{"compound": "Mg3SbN", "space_group": "Pm-3m", "method": "r2SCAN meta-GGA", "calculated density [g/cm^3]": 4.23, "energy relative to competing phases [meV per atom]": -37, "cohesive energy [eV per atom]": 3.25}
{"compound": "PdTlPb₆", "space_group": "P4bm", "method": "r2SCAN meta-GGA", "calculated density [g/cm^3]": 10.74, "energy relative to competing phases [meV per atom]": 53, "cohesive energy [eV per atom]": 2.93, "DOS(E_F) [per eV per atom]": 0.57}
{"compound": "CaPtAu₂Si", "space_group": "P4/nmm", "method": "r2SCAN meta-GGA", "calculated density [g/cm^3]": 10.94, "cohesive energy [eV per atom]": 4.53, "DOS(E_F) [per eV per atom]": 0.19}
{"compound": "NaTl₂O₂F₃", "space_group": "R3̄m", "method": "r²SCAN+rVV10", "volume per atom [Å^3/atom]": 14.1}
{"compound": "MgV₂N₄", "space_group": "P3̄m1", "method": "r²SCAN+rVV10", "theoretical minimum direct energy gap [eV]": 0.57}
{"compound": "thiospinel FeInCrS₄", "space_group": "Imma", "method": "r2SCAN meta-GGA", "remark": "the magnetic order is undecided", "net magnetic moment μ [μB per atom]": 0.00}
{"compound": "Tl₂HgSb₂Te₅", "space_group": "R3m", "method": "r²SCAN+rVV10", "formation enthalpy [eV per atom]": -0.19}
{"compound": "RbNb₂O₄", "space_group": "Pmm2", "method": "r2SCAN meta-GGA", "net magnetic moment μ [μB per atom]": 0.04}
{"compound": "NaHoO₂", "space_group": "R3̄m", "method": "r2SCAN meta-GGA", "volume per atom [Å^3/atom]": 13.5}
{"compound": "magnesium metavanadate", "space_group": "I4/mmm", "method": "r²SCAN+U", "volume per atom [Å^3/atom]": 27.6, "experimental value": "MgV2O6 (C2/m): volume = 11.28 Å³/atom (diffraction)"}
{"compound": "CrO(OH)", "space_group": "Pnma", "method": "r²SCAN+U", "bulk modulus B_0 [GPa]": 151, "experimental value": "CrO(OH) (Pmn21): bulk modulus = 191 GPa (300 K, synchrotron X-ray diffraction to 6.2 GPa)"}
{"compound": "rhombohedral perovskite caesium germanium chloride", "method": "r2SCAN meta-GGA", "bulk modulus B_0 [GPa]": 12}
{"compound": "BaYCuTe₃", "space_group": "Cmcm", "method": "HSEsol", "net magnetic moment μ [μB per atom]": 0.00}
{"compound": "KNaO", "space_group": "P4/nmm", "method": "r2SCAN meta-GGA", "calculated density [g/cm^3]": 2.67, "energy relative to competing phases [meV per atom]": 2, "cohesive energy [eV per atom]": 2.85}
{"compound": "phosphoryl trifluoride", "space_group": "P3̄m1", "method": "HSE06 hybrid DFT", "theoretical minimum direct energy gap [eV]": 8.14}
{"compound": "vanadium(III) orthophosphate", "space_group": "P3₁21", "method": "r²SCAN+U", "formation enthalpy [eV per atom]": -2.46}
{"compound": "HoThSe₂", "space_group": "R3̄m", "method": "r2SCAN meta-GGA", "formation enthalpy [eV per atom]": -1.85}
{"compound": "Na2PtHg", "space_group": "F-43m", "method": "r2SCAN meta-GGA", "calculated density [g/cm^3]": 9.38, "energy relative to competing phases [meV per atom]": 69, "cohesive energy [eV per atom]": 2.31, "DOS(E_F) [per eV per atom]": 0.30}
{"compound": "Y₂CI₂", "space_group": "R3̄m", "method": "r²SCAN+D4", "calculated density [g/cm^3]": 5.40, "energy relative to competing phases [meV per atom]": -11}
{"compound": "Rb₂LiCl₃", "space_group": "Cmcm", "method": "r²SCAN+rVV10", "calculated density [g/cm^3]": 2.88, "energy relative to competing phases [meV per atom]": 2, "cohesive energy [eV per atom]": 3.43}
{"compound": "KCo₄O₈", "space_group": "P1̄", "method": "r2SCAN meta-GGA", "formation enthalpy [eV per atom]": -1.33}
{"compound": "orthorhombic calcium ferrate(IV)", "method": "r2SCAN meta-GGA", "remark": "the magnetic order is undecided", "net magnetic moment μ [μB per atom]": 0.00}
{"compound": "C5Cl5", "space_group": "Cm", "method": "r²SCAN+rVV10", "formation enthalpy [eV per atom]": 0.03, "experimental value": "C6Cl6 (P21/c): formation enthalpy = -127.6 kJ/mol (298 K, quoted from CRC Handbook)"}
{"compound": "Ca₂CoNiSi₆", "space_group": "P4mm", "method": "r2SCAN meta-GGA", "formation enthalpy [eV per atom]": -0.46}